Computed values

r²SCAN predicts that Pd2Si (P63/mmc) has a volume of 14.2 Å³ per atom. When Pd2Si (P-62m) is measured, the volume is 13.94 Å³/atom (diffraction). GGA-PBEsol predicts that LiCuF2 (P4/mmm) has a volume of 10.3 Å³ per atom. r²SCAN predicts that orthorhombic Ni3Ta has a volume of 12.0 Å³ per atom. As measured, it has a volume of 12.34 Å³/atom (diffraction). r²SCAN gives GaAl5P3As3 (P3m1) (+2% biaxial strain in the (0001) plane) a volume of 22.3 Å³ per atom. GGA-PBEsol gives Zn2NiTi (#225) a volume of 12.9 Å³ per atom. DFT-LDA gives Pb5Se2Te3 (#12) (+1% isotropic strain within the (001) plane) a volume of 30.5 Å³ per atom. rev-vdW-DF2 predicts that InB2N3 (Cmcm) has a volume of 10.4 Å³ per atom. TPSS gives Mg3HgS2Se2 (#156) (-1% isotropic strain within the (11-20) plane) a volume of 25.6 Å³ per atom. r²SCAN gives NiAs-type SnPt a volume of 20.3 Å³ per atom. As measured, it has a volume of 19.81 Å³/atom (diffraction). EAM (force field) gives CuNiCo3 (#160) (uniaxial [0001] strain of -1.6%) a volume of 11.1 Å³ per atom. PET-MAD-S 1.6 (machine-learned potential) gives SiSn (#216) a volume of 27.4 Å³ per atom. GGA-PBE predicts that Hf3ZrO8 (Pmm2) (+1.2% biaxial strain in the (100) plane) has a volume of 11.5 Å³ per atom. r²SCAN predicts that tetragonal TiPbO3 (#99) (uniaxial [110] strain of -0.8%) has a volume of 13.2 Å³ per atom. In the lab, unstrained TiPbO3 (P4mm) shows a volume of 12.67 Å³/atom (158 K, diffraction). GGA-PBEsol gives TiAl3 (Pmm2) a volume of 15.9 Å³ per atom. GGA-PBEsol predicts that Al4ZnMnTe8 (#5) (-1% isotropic strain within the (001) plane) has a volume of 29.7 Å³ per atom. MACE-MPA-0 (machine-learned potential) predicts that TiRh2CuAl8 (Cmmm) has a volume of 17.6 Å³ per atom.